{"formula": "trigonal TaCo2As2", "sg": "P-3m1", "case": "using the TaCo2P2 cell parameters", "xc": "HSE06", "lowest optical phonon frequency at Γ (imaginary shown as negative) [cm^-1]": 181.8}
{"formula": "trigonal Ti5Mo", "sg": "P-3m1", "xc": "HSE06", "density of states N(E) averaged over approximately EF ± 0.2 eV [states/eV per atom]": 1.236}
{"formula": "Hg3Se2Te", "sg": "C2", "xc": "PET-OMat-S+D3(BJ) (machine-learned potential)", "lowest optical phonon frequency at Γ (imaginary shown as negative) [cm^-1]": 26.15, "orientation-averaged phonon thermal conductivity at 300 K [W/mK]": 0.505, "average lattice thermal conductivity of the isotopically pure crystal at 300 K [W/mK]": 0.506}
{"formula": "monoclinic K4InI3Br2", "sg": "C2/m", "case": "+2% uniaxial strain parallel to [010]", "xc": "r2SCAN", "a-axis lattice constant [Å]": 15.36, "cell length b [Å]": 7.042, "c-axis length [Å]": 10.87, "ρ [g/cc]": 3.232, "⟨dNN⟩ [Å]": 3.359, "minimum first-shell coordination distance d_min of In [Å]": 3.445}
{"formula": "trigonal HfTi2SiC4", "sg": "P3m1", "xc": "r2SCAN", "remark": "without LO-TO splitting", "top zone-centre optical mode [cm^-1]": 827}
{"formula": "CaRuNiGa2", "sg": "I-4m2", "xc": "PBEsol", "remark": "without LO-TO splitting", "top zone-centre optical mode [cm^-1]": 291}
{"formula": "rhombohedral MgZnSeTe", "sg": "R3m", "xc": "r2SCAN", "a-axis lattice constant [Å]": 4.275, "c-axis length [Å]": 20.90, "ρ [g/cc]": 4.461, "⟨dNN⟩ [Å]": 2.539, "minimum first-shell coordination distance d_min of Mg [Å]": 2.584, "maximum first-shell bond length around magnesium [Å]": 2.812}
{"formula": "monoclinic Hf2SnS4Se2", "sg": "Cm", "xc": "rVV10", "mean atomic volume [Å^3/atom]": 24.5}
{"formula": "hexagonal Mg2CoSn", "sg": "P63/mmc", "xc": "SevenNet-0 (machine-learned potential)", "bulk modulus B0 [GPa]": 90}
{"formula": "rhombohedral MgTiN2", "sg": "R-3m", "case": "under 4.5 GPa", "xc": "r2SCAN", "mean atomic volume [Å^3/atom]": 9.6}
{"formula": "monoclinic CuCdAlS3", "sg": "Cm", "case": "(001)-plane biaxial strain: -1%", "xc": "PBEsol", "remark": "without LO-TO splitting", "top zone-centre optical mode [cm^-1]": 465}
{"formula": "rhombohedral Na2SnGeCl6", "sg": "R3", "case": "-1.5% uniaxial strain parallel to [1-100]", "xc": "r2SCAN", "lowest optical phonon frequency at Γ (imaginary shown as negative) [cm^-1]": 41.40, "mean clamped-ion dielectric constant": 2.832, "polarization-averaged long-wavelength refractive index": 1.683}
{"formula": "monoclinic Na2MoO2S2", "sg": "C2/c", "xc": "HSE06", "remark": "doubtful: it relaxed to a cell whose proportions differ from the given one's by over 8%", "theoretical band gap [eV]": 2.99}
{"formula": "rock-salt SnTe", "sg": "Fm-3m", "xc": "r2SCAN", "mean atomic volume [Å^3/atom]": 32.3, "expt.": "volume = 31.45 Å³/atom (diffraction)"}
{"formula": "rock-salt TiC", "sg": "Fm-3m", "case": "-1.5% uniaxial strain along [001]", "xc": "HSE06", "lowest optical phonon frequency at Γ (imaginary shown as negative) [cm^-1]": 520.8}
{"formula": "trigonal NaLaHgBr6", "sg": "P312", "case": "under 1 GPa", "xc": "TM", "mean atomic volume [Å^3/atom]": 31.2}
{"formula": "BaS3", "sg": "Aea2", "case": "+1.2% uniaxial strain along [010]", "xc": "PBEsol", "remark": "doubtful", "static εr": 9.7}
{"formula": "SrCaSb", "sg": "I4/mmm", "case": "at 2 GPa", "xc": "LDA+SOC", "remark": "without LO-TO splitting", "top zone-centre optical mode [cm^-1]": 225}
{"formula": "hexagonal ZrVAs2", "sg": "P63mc", "xc": "PBEsol", "remark": "not the ground state", "elastic constant C13 [GPa]": 94.19, "elastic constant C33 [GPa]": 203.4, "elastic constant C44 [GPa]": 120.6, "maximum local spin moment [μB]": 0.891, "VRH Poisson's ratio": 0.370}
{"formula": "Ag2ZnSnS4", "sg": "I-4", "case": "at 4 GPa", "xc": "r2SCAN", "theoretical band gap [eV]": 1.04}
{"formula": "tetragonal Nb4CoIr3", "sg": "I4/mmm", "xc": "HSE06", "bulk modulus B0 [GPa]": 270}
{"formula": "tetragonal TaPd", "sg": "P4/mmm", "xc": "r2SCAN+SOC", "density of states N(E) averaged over approximately EF ± 0.2 eV [states/eV per atom]": 0.742}
{"formula": "rhombohedral ScCd3AlO6", "sg": "R3m", "case": "under 8 GPa", "xc": "evGW@r2SCAN", "theoretical minimum direct band gap [eV]": 2.465}
{"formula": "rhombohedral ordered Ge2.5Si0.5N4", "sg": "R-3m", "xc": "r2SCAN", "theoretical band gap [eV]": 2.71}
{"formula": "tetragonal ordered CdS0.6Se0.4", "sg": "I-4m2", "case": "-1% uniaxial strain parallel to [001]", "xc": "Stillinger-Weber (force field)", "mean atomic volume [Å^3/atom]": 25.8}
{"formula": "orthorhombic GaAl3P3Sb", "sg": "Amm2", "xc": "PET-OMat-S (machine-learned potential)", "formation enthalpy [eV/atom]": -0.42}
{"formula": "MgLa2SnO6", "sg": "R-3", "case": "+2.4% uniaxial strain along [0001]", "xc": "r2SCAN", "remark": "without LO-TO splitting", "top zone-centre optical mode [cm^-1]": 672, "expt.": "unstrained MgLa2SnO6 (P21/c): highest zone-centre phonon = 668.6 cm⁻¹ (powder, Raman)"}
{"formula": "rhombohedral CdSe", "sg": "R3m", "case": "-1% uniaxial strain parallel to [1-100]", "xc": "Stillinger-Weber (force field)", "mean atomic volume [Å^3/atom]": 27.5, "expt.": "unstrained CdSe (P63mc): volume = 28.05 Å³/atom (diffraction)"}
{"formula": "Li2AgBiBr6", "sg": "R3", "case": "+2% biaxial strain in the (0001) plane", "xc": "PBEsol", "energy relative to the unstrained structure [meV atom⁻¹]": 2.512, "avg. in-plane stress (+ = tension) [GPa]": 0.741}
{"formula": "rhombohedral Ca2Co3Ag", "sg": "R-3m", "xc": "PBEsol", "mean atomic volume [Å^3/atom]": 16.3}
{"formula": "monoclinic Al3Ga2Sb2As3", "sg": "Cm", "case": "(001)-plane biaxial strain: -0.5%", "xc": "PBEsol", "lowest optical phonon frequency at Γ (imaginary shown as negative) [cm^-1]": 49.72}
{"formula": "MnOsSi4", "sg": "P4/mmm", "xc": "r2SCAN", "formation enthalpy [eV/atom]": -0.19}